Simulation summary

monoclinic CH7P7O4 (Pc), -1% biaxial strain in the (100) plane / HSE06+D3 / calculated band gap 1.98 eV
Sn3Ge12Si (R3m), +1.6% biaxial strain in the (0001) plane / hybrid DFT (HSE06) / calculated band gap 0.00 eV
monoclinic Li7Mg5Ni4Ag2 (Cm), -0.5% biaxial strain in the (001) plane / hybrid DFT (HSE06) / calculated band gap 0.00 eV
rhombohedral Al5NPAs3 (R3m), at 1.5 GPa / HSE12s / calculated band gap 0.61 eV
tetragonal ThCuPO (P4/nmm), -1% biaxial strain in the (110) plane / GAM / calculated band gap 0.00 eV
trigonal PbCd2Se3 (P3m1) / PBEsol+D3 / calculated band gap 0.78 eV
scheelite-type LuLF / DD-r2SCANH / calculated band gap 13.16 eV [experiment: band gap 11.0 eV (scheelite)]
tetragonal Zr2HgGa (P4/mmm), on the lattice of Zr2HgAl / DFT-PBEsol / calculated band gap 0.00 eV
orthorhombic Zn2Hg2SSe2Te (Amm2), on the lattice of Zn2Cd2SSe2Te / DFT-PBEsol / calculated band gap 0.00 eV
hexagonal HfGe (P63/mmc) / hybrid DFT (HSE06) / calculated band gap 0.00 eV [experiment: HfGe (Pnma): band gap 0 eV (metallic, no gap)]
tetragonal Au2HgGeS4 (I-42m) / hybrid DFT (HSE06) / calculated band gap 0.26 eV
monoclinic C2H6Zn (P21/c), at 4 GPa / DD-r2SCANH / calculated band gap 6.47 eV